## Gd3CoAu (space group C2/m)
PBE+U results
energy of formation: -0.38 eV/atom

## monoclinic CsRbBi$_2$F$_8$ (space group P2/m), +0.5% biaxial strain parallel to (010)
DFT (PBEsol) results
volume: 19.0 Å³/atom

## cubic CoAuCuIn (space group F$\bar{4}$3m)
PET-OMat-S (machine-learned potential) results
volume: 15.2 Å³/atom

## tetragonal BaH$_2$GeO$_4$ (space group I$\bar{4}$2d)
r2SCAN meta-GGA results
mean electron mass: 0.43 m_e

## monoclinic Ti$_4$GeSi$_7$ (space group C2), [010] axis strained by -3.6%, remaining dimensions unchanged
DFT (PBEsol) results
calculated band gap: 0.00 eV

## wurtzite ZnS
DFT (PBE) results
lattice constant a: 3.846 Å
lattice constant c: 6.307 Å
density: 4.005 g/cm³
mean distance to the nearest neighbour: 2.357 Å
lab value: a = 3.81, c = 6.26 Å (α, 300 K), density 4.09 g/cm³ (wurtzite 2H, X-ray density)

## hexagonal Tm$_2$YFe$_{13}$B$_2$ (space group P6/mmm)
DFT (PBE) results
energy of formation: -0.18 eV/atom

## LaSc2AlN4 (space group P2/m)
DFT (PBE) results
calculated smallest direct gap: 0.373 eV

## PbGe7 (space group Amm2)
DFT (PBE) results
density: 5.657 g/cm³
mean distance to the nearest neighbour: 2.536 Å
lattice constant a: 4.186 Å
lattice constant b: 8.385 Å
lattice constant c: 11.97 Å
mean distance from the Pb site to its 4 nearest neighbours: 2.696 Å

## Sn7Si (space group Cm), +1.5% biaxial strain in the (001) plane, other dimensions held
DFT (PBEsol) results
mean distance to the nearest neighbour: 2.743 Å
shortest distance from Si to its first shell of neighbours: 2.661 Å
longest distance from Si to its first shell of neighbours: 2.711 Å

## PbCa3O4 (space group C2/m)
DFT (PBEsol) results
energy of formation: -2.54 eV/atom

## cubic ScAlO$_3$ (space group Pm$\bar{3}$m)
rigid-ion Morse (force field) results
volume: 10.0 Å³/atom
lab value: ScAlO3 (Pnma): volume 9.30 Å³/atom (293 K, diffraction)